Calculated properties

Hf3Si2 in P4/mbm by PBEsol with the coupling to phonons -> Sommerfeld coefficient 11.49 mJ/(mol K²)
Mn2VB4(015) in Immm by r2SCAN -> surface formation energy 2.8 J/m²
NbTe3 in Cmcm by the bands' velocities (r²SCAN, with PBEsol's spin-orbit correction) -> unscreened plasma frequency (r2SCAN, spin-orbit corrected where applicable) 2.83 eV
TlMg2 in P-62m by r2SCAN -> calculated band gap 0.0 eV
B4 magnesium selenide by r2SCAN -> volume per atom 26 Å³/atom
Zr4BN(110) in Cmmm by r2SCAN -> work function φ 4.3 eV
Pd5La(21-30) in P6/mmm by r2SCAN -> work function φ 3.9 eV
GaCuNb in Amm2 by r2SCAN -> lowest principal resistivity ρ_min at 300 K (phonon scattering only) 32.29 micro-ohm cm
TiBi12O20 in I23 by r2SCAN -> volume per atom 16 Å³/atom [measured: volume = 16.09 Å³/atom (293 K, diffraction)]
HfO2 (hafnia) in Pca2_1 by PBE0 -> calculated band gap 6.8 eV [measured: HfO2 (phase not stated): band gap = 6.0 eV (gate oxide)]
ZnTiN2 in Pna21 by HSE06+D3 -> net magnetic moment μ 0.0 μB per atom
GeTe2 (germanium ditelluride) in I-42d, (101)-oriented surface by r2SCAN -> surface formation energy 0.2 J/m²